DFT results

phonons at Γ and the response to a field (r²SCAN+rVV10) predicts that rock-salt calcium telluride [Fm-3m, no. 225] has a static dielectric constant used in AMSET of 11.2 and an effective polar phonon frequency in energy units of 28 meV.
r²SCAN+rVV10 gives cubic Sc₂OsZn(111) surface [Fm-3m, no. 225] a WF of 3.42 eV.
Boltzmann equation in PET-OMat, on a structure that the potential relaxed and DFT didn't predicts that half-Heusler TiPtGe [F-43m] (temperature: 300) has a κ_C/(κ_P + κ_C) at 300 K (phonon BTE, ML potential) of 1.03 %, a τ_4ph⁻¹/τ_tot⁻¹ for heat-carrying phonons at T = 300 K (machine-learned potential, Boltzmann equation) of 3.6 %, a κ-weighted median phonon MFP (MLIP, BTE, 300 K) of 130.8 nm, an aa component of the lattice thermal conductivity tensor at 300 K (phonon Boltzmann equation, ML interatomic potential) of 21.45 W/mK, a MLIP-BTE κ_l ∥ b at 300 K of 21.45 W/mK and a κ_ph ∥ c (300 K, BTE, ML potential) of 21.45 W/mK.
r²SCAN+rVV10 gives Sc2SiS [R-3m] a crystal density of 3.27 g/cm³, an E_coh of 5.52 eV per atom and a density of states at the Fermi energy of 0.245 per eV per atom.
r²SCAN+rVV10 predicts that orthorhombic Y₄BSe₃ [Cmmm, no. 65] has a crystal density of 5.48 g/cm³, an energy relative to the most stable decomposition products of 12 meV atom⁻¹, an E_coh of 5.69 eV per atom and a density of states at the Fermi energy of 0.24 per eV per atom.
r²SCAN predicts that tetragonal ordered MgTe₀.₅Se₀.₅(112) surface [P-4m2, no. 115] has an ionization energy of 6.12 eV.
r²SCAN gives CdSb-type zinc monoantimonide a mean atomic volume of 24.4 Å^3/atom. In the lab, it shows a volume of 24.41 Å³/atom (diffraction).
r²SCAN+rVV10 gives orthorhombic BaSrMgP₂ [Cmc2₁, no. 36] a bulk modulus K of 45 GPa.
r²SCAN+rVV10 gives Sc7Pt2Te2 [Imm2] a bulk modulus K of 86 GPa.
perturbation theory (r²SCAN) predicts that monoclinic AgAlSeS [Cc, no. 9] has an AMSET input high-frequency relative permittivity of 5.7.
GGA-PBEsol gives cubic Ni₂TaAl [Fm-3m, no. 225] a net magnetic moment μ of 0.00 μB per atom.
Boltzmann equation in r²SCAN+rVV10 gives tetragonal AgCu₂AsTe₄ [I-42m, no. 121] a mean relative phonon linewidth at 300 K (dispersion-corrected r2SCAN) of 2.4 %.
r²SCAN+rVV10 gives rhombohedral Sr₂IrCu(0001) surface [R3m, no. 160] a γ_surf of 0.38 J m-2.
HSEsol gives tetragonal ZnBeSe₂ [I-42d, no. 122] a high-frequency dielectric constant of 5.92, a lowest optical phonon frequency at Γ of 90 cm^-1 and a wavenumber of the highest vibrational mode at the Brillouin zone center with TO–LO splitting of 539 cm^-1.
r²SCAN predicts that hexagonal BaAuP [P6₃/mmc, no. 194] has a current spin polarisation (positive for majority spin) of 0.00 %, a lowest Drude plasma frequency in any crystal direction of 0.60 eV, a largest principal plasma frequency of 1.21 eV, a ρ_0λ of 192.0 10⁻¹⁶ Ω m², a resistivity × electron MFP, best axis of 152.6 10⁻¹⁶ Ω m² and a highest ρλ among the transport axes of 398.0 10⁻¹⁶ Ω m².
HSE gives La4Ti3O12 [R-3] a lattice thermal conductivity along the most conductive direction at 300 K from the Boltzmann transport equation with HSE06 of 2.67 W/mK.
HSE gives rhombohedral SrCeO₃ (strontium cerate) [R3c, no. 161] a theoretical smallest direct gap of 4.18 eV.
r²SCAN gives rhombohedral La₂PtAl₆Ge₄ [R-3m, no. 166] a mean atomic volume of 21.2 Å^3/atom.
r²SCAN+rVV10 gives tetragonal CuCd₂AlTe₄ [I-42m, no. 121] a bulk modulus K of 50 GPa.
r²SCAN gives cubic Ti₃Mn(100) surface [Fm-3m, no. 225] a γ_surf of 1.93 J m-2.
HSE06+D3 predicts that rhombohedral Sb₂S₃ (antimony(III) sulfide) [R-3m, no. 166] has a theoretical smallest direct gap of 0.59 eV, a theoretical E_g (with SOC) of 0.48 eV, a crystal density of 4.90 g/cm³ and an energy relative to the most stable decomposition products of 87 meV atom⁻¹. Experimentally, Sb2S3 (Pnma) has a smallest direct gap of 1.72 eV (single crystal, direct, optical absorption). Experimentally, Sb2S3 (orthorhombic stibnite, Pnma) has a band gap of 1.7 eV (single crystal, optical absorption). Experimentally, Sb2S3 (stibnite, Pnma) has a density of 4.63 g/cm³ (calculated from X-ray cell).
r²SCAN predicts that tetragonal CdMoTeO₆ (cadmium telluromolybdate) [P-42₁m, no. 113] has a high-frequency dielectric constant of 4.41, a lowest optical phonon frequency at Γ of 41 cm^-1, a wavenumber of the highest vibrational mode at the Brillouin zone center with TO–LO splitting of 979 cm^-1 and an out-of-plane static relative permittivity ε_r of 7.24.
r²SCAN predicts that rhombohedral MnIr₂Al₄ [R-3m, no. 166] has a bulk modulus K of 168 GPa.
r²SCAN, harmonic predicts that orthorhombic Cu₂MgSiS₄ [Pmn2₁, no. 31] has a lowest zone-center optical phonon frequency from r2SCAN (imaginary modes shown as negative) of 62 cm^-1, a largest vibrational wavenumber at the Brillouin-zone centre (r2SCAN, LO shift omitted) of 516 cm^-1, a lowest wavenumber of the cell-doubling phonons calculated with r2SCAN (negative if imaginary) of 57 cm^-1, a largest imaginary phonon frequency (r2SCAN, given as negative, 0 if none) of 0 cm^-1, a highest r2SCAN phonon frequency of 550 cm^-1 and an avg. phonon freq. (DFT, r2SCAN) of 246 cm^-1.
r²SCAN predicts that monoclinic YBiO₄(11-1) surface [P2/c, no. 13] has a γ_surf of 0.88 J m-2.
r²SCAN predicts that trigonal ordered Ga₀.₅Al₀.₅N [P3m1, no. 156] has an ε_elec from r2SCAN of 4.76. In the lab, Ga0.5Al0.5N (alloy, P63mc) shows an electronic permittivity of 4.4 (film, in the basal plane, infrared ellipsometry).
r²SCAN+rVV10 gives BaRu4Sn6 [I-42m] a ¹¹⁹Sn Mössbauer quadrupole splitting ΔE_Q of 2.37 mm/s.
r²SCAN predicts that orthorhombic Sr₄GaSi₃ [Pmm2, no. 25] has a bulk modulus K of 43 GPa.
HSE gives LiCaAl3N4 [I41/a] a formation enthalpy of -1.26 eV per atom.
r²SCAN gives rhombohedral CdGa₄As₄S [R3m, no. 160] a mean atomic volume of 23.2 Å^3/atom.
r²SCAN predicts that tetragonal Sr₂CuGa₇ [P4mm, no. 99] (spin-orbit: if heavy) has a ρ_ph(300 K) along the best-conducting direction (r2SCAN, SOC-corrected where applicable) of 16.20 uOhm cm, a ratio of worst-direction to best-direction resistivity in r2SCAN, after any SOC correction of 2.74, a ρ_ph(77 K) from Ziman's formula (r2SCAN, with any SOC correction) of 3.84 uOhm cm, a temperature coefficient of the phonon-limited resistivity at 300 K (r2SCAN, with any spin-orbit correction) of 0.351 % per K, a r2SCAN Drude scattering time τ of electrons at 300 K, including any SOC correction of 8.5 fs and a plasma frequency ω_p (r²SCAN, with any spin-orbit correction) of 5.31 eV.
r²SCAN gives Hf3Os [I-42m] a crystal density of 14.96 g/cm³, an energy relative to the most stable decomposition products of 71 meV atom⁻¹, an E_coh of 7.12 eV per atom and a density of states at the Fermi energy of 1.16 per eV per atom.